First-principles data

When monoclinic MnTe3Y in P21/m is calculated with r²SCAN+rVV10, the F_vib including zero-point energy at 50 K is 19 meV/atom, the F_vib including zero-point energy at 100 K is 12 meV/atom, the F_vib including zero-point energy at 200 K is -15 meV/atom, the F_vib including zero-point energy at 298 K is -55 meV/atom, the F_vib including zero-point energy at 600 K is -221 meV/atom and the F_vib including zero-point energy at 1000 K is -500 meV/atom.

We ran r²SCAN on YNiC2 in Amm2 and found that its average volume per atom is 12.1 Å^3/atom.

We ran r²SCAN + spin-orbit coupling on BiAsTe3 in P21/m (remark: The undoped crystal's own electrons and holes change the coefficient by 10 μV/K or more up to 10¹⁸ per cm³ at 300 K, up to 10²⁰ at 600 K and up to 10²⁰ at 900 K, and the second set's often at heavier doping and lower temperature too. Those values, of which some even have their sign reversed, hang on the gap, and on giving electrons and holes the same relaxation time. r2SCAN usually makes a gap too narrow. HSE06 gives these bands a gap of 0.40 eV) and found that its Seebeck coefficient α (undoped, direction of maximum σ, T = 300 K) is -81 μV K⁻¹, its Seebeck coefficient α (undoped, direction of maximum σ, T = 600 K) is -127 μV K⁻¹, its Seebeck coefficient α (undoped, direction of maximum σ, T = 900 K) is -121 μV K⁻¹, its Seebeck coeff. (intrinsic, 2nd most conductive direction, 300 K) is 30 μV K⁻¹, its Seebeck coeff. (intrinsic, 2nd most conductive direction, 600 K) is -40 μV K⁻¹ and its Seebeck coeff. (intrinsic, 2nd most conductive direction, 900 K) is -50 μV K⁻¹.

We ran r²SCAN+U on Cr2F5 in C2/c and found that its square root of the per-axis mean-square displacement (MSD) of Cr at 0 K is 0.042 Å and its square root of the per-axis mean-square displacement (MSD) of F at 0 K is 0.066 Å.

We ran r²SCAN on InGa3O6 in Cm (remark: signs depend on the cell's orientation) and found that its r31^el is -0.07 pm/V, its r21^el is 0.05 pm/V, its r51^el is 0.11 pm/V, its r33^el is -0.13 pm/V, its r13^el is 0.13 pm/V and its r11^el is 0.66 pm/V.

We ran r²SCAN on orthorhombic B4S7Sn in Pmn21 (remark: signs depend on the cell's orientation) and found that its nonlinear optical coefficient d33 is -13.3 pm/V, its nonlinear optical coefficient d31 is 12.1 pm/V and its nonlinear optical coefficient d32 is 6.38 pm/V.

When monoclinic FeS4Zr2 in Cm is calculated with r²SCAN and PBEsol+U, the highest polar longitudinal optical phonon frequency is 392 cm^-1.

We ran HSE06 + spin-orbit coupling on conduction-band electrons in monoclinic Ba3Ca2SrTe6 in C2/m and found that its thermoelectric power at 300 K and a carrier density of 1e+18 cm⁻³ is -481 μV K⁻¹, its thermoelectric power at 300 K and a carrier density of 1e+19 cm⁻³ is -286 μV K⁻¹, its thermoelectric power at 300 K and a carrier density of 1e+20 cm⁻³ is -115 μV K⁻¹ and its thermoelectric power at 300 K and a carrier density of 1e+21 cm⁻³ is -28 μV K⁻¹.

We ran HSE06 + spin-orbit coupling on conduction-band electrons in rhombohedral Li7O6Ta in R3 and found that its thermoelectric power at 600 K and a carrier density of 1e+18 cm⁻³ is -836 μV K⁻¹, its thermoelectric power at 600 K and a carrier density of 1e+19 cm⁻³ is -637 μV K⁻¹, its thermoelectric power at 600 K and a carrier density of 1e+20 cm⁻³ is -438 μV K⁻¹ and its thermoelectric power at 600 K and a carrier density of 1e+21 cm⁻³ is -238 μV K⁻¹.

When tetragonal Mn3Pt in P-4m2 (at 300 kelvin) is calculated with r²SCAN (remark: metallic, and in good metals electrons carry most of the heat; the lattice part leaves out scattering by electrons, so may be too high), the Wiedemann–Franz estimate of the electron thermal conductivity in PBEsol at 300 K is 8.2 W/(m K), the lattice contribution to the thermal conductivity is 6.7 W/(m K), the kL (no isotope scattering) is 6.8 W/(m K), the polycrystalline lattice thermal conductivity (100 nm grain size) is 5.3 W/(m K), the phononic thermal diffusivity is 2.5 mm²/s, the CV is 2.68 MJ/(m³ K) and the anharmonic linewidth/frequency (heat-capacity-weighted, %) is 1.3.

When monoclinic Ba2Cu2Se5Th in C2/m is calculated with r²SCAN+rVV10, the average phonon frequency of the Ba atoms is 84 cm^-1, the average phonon frequency of the Cu atoms is 115 cm^-1, the average phonon frequency of the Th atoms is 101 cm^-1 and the average phonon frequency of the Se atoms is 138 cm^-1.

When rhombohedral Ag3F7Ti in R3m is calculated with r²SCAN (remark: signs depend on the cell's orientation), the nonlinear optical coefficient d33 is -2.67 pm/V, the nonlinear optical coefficient d31 is -0.63 pm/V and the nonlinear optical coefficient d22 is -0.58 pm/V.

We ran r²SCAN on orthorhombic Bi2NbRh2Y in Pmn21 and found that its NLO coefficient d_powder is 168 pm/V, its largest second-harmonic generation d coefficient for all-parallel polarisations is 249 pm/V and its Miller's delta is 0.028 pm/V.

We ran HSE06 + spin-orbit coupling on conduction-band electrons in CNAS (Al3Ca3NbO14Si2) and found that its thermoelectric power at 900 K and a carrier density of 1e+18 cm⁻³ is -796 μV K⁻¹, its thermoelectric power at 900 K and a carrier density of 1e+19 cm⁻³ is -598 μV K⁻¹, its thermoelectric power at 900 K and a carrier density of 1e+20 cm⁻³ is -399 μV K⁻¹ and its thermoelectric power at 900 K and a carrier density of 1e+21 cm⁻³ is -198 μV K⁻¹.

We ran r²SCAN+rVV10 on Y4TeSe5 in C2/m (at 600 K) and found that its grain-interior phonon thermal conductivity parallel to a at 100 nm grain size is 1.1 W/(m K), its lattice thermal conductivity along the b axis within a single 100 nm grain is 2.0 W/(m K) and its κL ∥ c (within one 100 nm grain) is 0.87 W/(m K).

We ran HSE06 + spin-orbit coupling on conduction-band electrons in sulvanite-type Cu3S4Ta and found that its thermoelectric power at 300 K and a carrier density of 1e+18 cm⁻³ is -637 μV K⁻¹, its thermoelectric power at 300 K and a carrier density of 1e+19 cm⁻³ is -439 μV K⁻¹, its thermoelectric power at 300 K and a carrier density of 1e+20 cm⁻³ is -245 μV K⁻¹ and its thermoelectric power at 300 K and a carrier density of 1e+21 cm⁻³ is -85 μV K⁻¹.

When orthorhombic AlF6PdRb in Pnma (at 300 kelvin) is calculated with r²SCAN, the cubic anharmonicity of the forces at classical thermal amplitudes as a percentage of the harmonic term is 19, the percentage contribution of four-phonon processes to the scattering of heat-carrying phonons is 21 and the percentage contribution of tunneling to thermal conductivity is 41.

When conduction-band electrons in hexagonal Mo3O8Zn2 in P63mc is calculated with r²SCAN+U + spin-orbit coupling (remark: The electrons are so heavy that they may hop rather than move in bands, which the calculation assumes), the thermoelectric power at 900 K and a carrier density of 1e+18 cm⁻³ is -851 μV K⁻¹, the thermoelectric power at 900 K and a carrier density of 1e+19 cm⁻³ is -652 μV K⁻¹, the thermoelectric power at 900 K and a carrier density of 1e+20 cm⁻³ is -454 μV K⁻¹ and the thermoelectric power at 900 K and a carrier density of 1e+21 cm⁻³ is -253 μV K⁻¹.

We ran r²SCAN on the XPS Te 3d signal of orthorhombic BaS3Te in Pnma (reference: NiTe2, in space group 164) and found that its core-level binding energy referenced to the VBM is 574.35 eV, its core-level binding energy shift is 1.73 eV, its ΔBE (initial-state contribution) is 0.45 eV and its relaxation contribution to the binding energy shift is 1.28 eV.

Experimentally, Se2W (P63/mmc) has a highest zone-centre phonon of 310 cm⁻¹ (resonant Raman scattering). When 3R-Se2W is calculated with r²SCAN+rVV10 (remark: without LO-TO splitting), the ω_max(Γ) is 308 cm^-1.

When Ca2NiCoSi4O12 in C2 (at 300 K) is calculated with r²SCAN+U, the cubic anharmonicity of the forces at classical thermal amplitudes as a percentage of the harmonic term is 14, the percentage contribution of four-phonon processes to the scattering of heat-carrying phonons is 7 and the percentage contribution of tunneling to thermal conductivity is 8.

We ran HSE06 + spin-orbit coupling on free holes in orthorhombic Ba2S3Zn in Pnma and found that its peak relaxation-time-normalized power factor at 300 K is 5.8 ×10¹⁰ W/(m K² s), its peak relaxation-time-normalized power factor at 600 K is 11 ×10¹⁰ W/(m K² s) and its peak relaxation-time-normalized power factor at 900 K is 15 ×10¹⁰ W/(m K² s).

We ran r²SCAN+U on triclinic NiO7P2Zn in P-1 and found that its average phonon frequency of the Zn atoms is 160 cm^-1, its average phonon frequency of the Ni atoms is 215 cm^-1, its average phonon frequency of the P atoms is 646 cm^-1 and its average phonon frequency of the O atoms is 534 cm^-1.

We ran r²SCAN on monoclinic CuNb2O6 in C2 (at 300 kelvin) and found that its cubic anharmonicity of the forces at classical thermal amplitudes as a percentage of the harmonic term is 16, its percentage contribution of four-phonon processes to the scattering of heat-carrying phonons is 9 and its percentage contribution of tunneling to thermal conductivity is 47.